{"compound": "PdNiMg₂O₆", "space_group": "R3", "method": "PBEsol+DMFT", "maximum long-time d-shell magnetic moment in the paramagnetic phase [μB]": 0.000, "max. d-shell μ_inst [μB]": 1.172}
{"compound": "V₄WTi₅", "space_group": "P4/mmm", "system": "external pressure of 4 GPa", "method": "PBEsol", "elastic tensor component C33 [GPa]": 210.9, "elastic tensor component C44 [GPa]": 25.08, "Hill-averaged Poisson ratio": 0.422, "longitudinal wave speed c_L in a polycrystal [km s⁻¹]": 5.392, "S-wave velocity of the polycrystalline material [km s⁻¹]": 1.984, "Debye temperature from elastic wave velocities [K]": 275.2}
{"compound": "MnMgBr₆", "space_group": "P312", "method": "evGW@r2SCAN", "theoretical energy gap [eV]": 1.9}
{"compound": "WSbBi", "space_group": "I4/mmm", "method": "r2SCAN+rVV10", "lattice parameter a [Å]": 3.241, "c-axis length [Å]": 29.33, "ρ [g/cm^3]": 11.09, "average nearest-neighbor distance ⟨d_NN⟩ [Å]": 2.877}
{"compound": "Mo₂Ti₂Se₃Te₅", "space_group": "Cm", "system": "external pressure of 8 GPa", "method": "rev-vdW-DF2", "average volume per atom [Å3/atom]": 21}
{"compound": "MgCa₅Se₆", "space_group": "P6̄2m", "method": "HSE06", "theoretical energy gap [eV]": 3.2}
{"compound": "permingeatite (Cu₃SbSe₄)", "system": "biaxially strained by -2.25% in the (110) plane", "method": "r²SCAN", "theoretical energy gap [eV]": 0.0, "expt.": "unstrained Cu3SbSe4 (I-42m): band gap = 0.31 eV"}
{"compound": "HgZnCd₄S₆", "space_group": "P1", "method": "HSE06", "ρ [g/cm^3]": 5.107, "average nearest-neighbor distance ⟨d_NN⟩ [Å]": 2.467, "lattice parameter a [Å]": 7.121, "length of lattice vector b [Å]": 7.125, "c-axis length [Å]": 7.124, "avg. NN distance at the S site (4 neighbors) [Å]": 2.521}